1T-Sc2CCl2
functional: r²SCAN+rVV10
total magnetic moment per atom: 0.00 Bohr magnetons per atom

CsSnH3 in R3m
functional: r²SCAN
total magnetic moment per atom: 0.00 Bohr magnetons per atom

K4I3Cl in Pm-3m
functional: GGA-PBE
total magnetic moment per atom: 0.00 Bohr magnetons per atom

Rh8B in Fm-3m
functional: r²SCAN
total magnetic moment per atom: 0.05 Bohr magnetons per atom

Cs3InH6 in C2/m
functional: r²SCAN
total magnetic moment per atom: 0.00 Bohr magnetons per atom

WSe6ICl6 in P-1
functional: r²SCAN+rVV10
remark: the magnetic order is undecided
total magnetic moment per atom: 0.00 Bohr magnetons per atom

La2AlGe2 in Cmcm
functional: r²SCAN
remark: the magnetic order is undecided
total magnetic moment per atom: 0.12 Bohr magnetons per atom

Y6CoInSi in Immm
functional: r²SCAN
total magnetic moment per atom: 0.00 Bohr magnetons per atom

Mg2CoMnO4 in P2
functional: r²SCAN+U
total magnetic moment per atom: 0.38 Bohr magnetons per atom

GeAs in P6_3mc
functional: r²SCAN+D4
total magnetic moment per atom: 0.00 Bohr magnetons per atom

Pb4MnS5 in Pmmn
functional: r²SCAN
total magnetic moment per atom: 0.00 Bohr magnetons per atom

LiLaSnP2 in R3m
functional: r²SCAN
total magnetic moment per atom: 0.00 Bohr magnetons per atom

EuB6 in Pm-3m
functional: r²SCAN
total magnetic moment per atom: 0.98 Bohr magnetons per atom
experiment: net moment 1 μB/atom

KMn2Cd2P3 in R-3m
functional: r²SCAN+rVV10
total magnetic moment per atom: 0.00 Bohr magnetons per atom

V8O7F2 in R-3m
functional: r²SCAN+U+rVV10
total magnetic moment per atom: 1.41 Bohr magnetons per atom

ZnBe5N4 in R3m
functional: r²SCAN
total magnetic moment per atom: 0.00 Bohr magnetons per atom

La2FeReO8 in I-4
functional: r²SCAN+U
total magnetic moment per atom: 0.00 Bohr magnetons per atom

Ca3Fe2O4Br2 in I4/mmm
functional: r²SCAN+rVV10
total magnetic moment per atom: 0.00 Bohr magnetons per atom

sylvanite AgAuTe4
functional: r²SCAN
total magnetic moment per atom: 0.00 Bohr magnetons per atom

Nb5VN10 in Cm
functional: r²SCAN
total magnetic moment per atom: 0.00 Bohr magnetons per atom

Bi2Si2O7 in P2_1/m
functional: r²SCAN
total magnetic moment per atom: 0.00 Bohr magnetons per atom

TiBeSi2 in P4/nmm
functional: r²SCAN
total magnetic moment per atom: 0.00 Bohr magnetons per atom

PrPt3Si in P4mm
functional: GGA-PBE
remark: 4f moments left out
total magnetic moment per atom: 0.00 Bohr magnetons per atom

Ba4Al3Si5 in P-6m2
functional: r²SCAN
total magnetic moment per atom: 0.00 Bohr magnetons per atom